rock-salt TiN (space group Fm-3m); MEAM (force field) (remark: without LO-TO splitting); top optical phonon 473 cm-1
TiHf2O6 (space group C222); DFT-PBEsol (remark: without LO-TO splitting); top optical phonon 954 cm-1
Cu2InAlO4 (space group P2/m); DFT-PBE (remark: without LO-TO splitting); top optical phonon 677 cm-1
HfTaN2 (space group P-6m2), +1% uniaxial strain along [0001]; DFT-PBEsol (remark: without LO-TO splitting); top optical phonon 650 cm-1
CdI2-type MgI2 (space group P-3m1), +1.6% biaxial strain in the (0001) plane; r2SCAN+D3(BJ) (remark: without LO-TO splitting); top optical phonon 254 cm-1
WMoSe4 (space group P-6m2); DFT (LDA) (remark: without LO-TO splitting); top optical phonon 355 cm-1
SnSiO4 (space group Cmmm); DFT-PBEsol (remark: without LO-TO splitting); top optical phonon 827 cm-1
wurtzite GaAs, -1.2% biaxial strain in the (0001) plane; DFT-PBE (remark: without LO-TO splitting); top optical phonon 260 cm-1; vs expt.: GaAs (P63mc): highest zone-centre phonon = 267 cm⁻¹ (nanostructure, Raman scattering at room temperature)
Ga2AlAs3 (space group Imm2), +0.8% biaxial strain in the (001) plane; PBE+D3(BJ) (remark: without LO-TO splitting); top optical phonon 358 cm-1
B2 TiRu (space group Pm-3m), at 4.5 GPa; DFT-PBE (remark: without LO-TO splitting); top optical phonon 229 cm-1
MoSn3S8 (space group R-3m); MACE-MPA-0 (machine-learned potential) (remark: without LO-TO splitting); top optical phonon 299 cm-1
L12-ordered Fe3Au; DFT (r2SCAN) (remark: without LO-TO splitting); top optical phonon 255 cm-1
KCdSb (space group P4/nmm); DFT-PBEsol (remark: without LO-TO splitting); top optical phonon 144 cm-1
PdAu7 (space group Fm-3m); EAM (force field) (remark: without LO-TO splitting); top optical phonon 141 cm-1
Sr3Ti2NbO9 (space group P4/mmm); SevenNet-l3i5 (machine-learned potential) (remark: without LO-TO splitting); top optical phonon 612 cm-1
Al4SeS3 (space group Pm); DFT-PBEsol (remark: without LO-TO splitting); top optical phonon 482 cm-1